Computed values

At the SG4 level, rhombohedral Rh2Cu3 (space group R-3m) (+0.5% biaxial strain parallel to (0001)) shows a volume of 12.5 Å^3/atom.
At the PET-OMat-S (machine-learned potential) level, CaAu2P (space group Cm) shows a volume of 22.2 Å^3/atom.
According to GAM, TiSb2Rh9 (space group P-3m1) has a volume of 15.0 Å^3/atom.
According to HSE06+D3, rhombohedral Sc2CF2 (space group R-3m) (+0.75% biaxial strain parallel to (0001)) has a volume of 13.4 Å^3/atom.
At the r²SCAN level, rhombohedral Ag2CdSnBr6 (space group R3) shows a volume of 29.5 Å^3/atom.
At the MACE-MPA-0 (machine-learned potential) level, Ge (space group Cmmm) shows a volume of 19.6 Å^3/atom. When Ge (Fd-3m) is measured, the volume is 22.63 Å³/atom (diffraction).
At the GGA-PBEsol level, trigonal In3GaNAs3 (space group P3m1) shows a volume of 23.3 Å^3/atom.
At the r²SCAN level, tetragonal CsNaMg2Bi2 (space group P4mm) shows a volume of 36.4 Å^3/atom.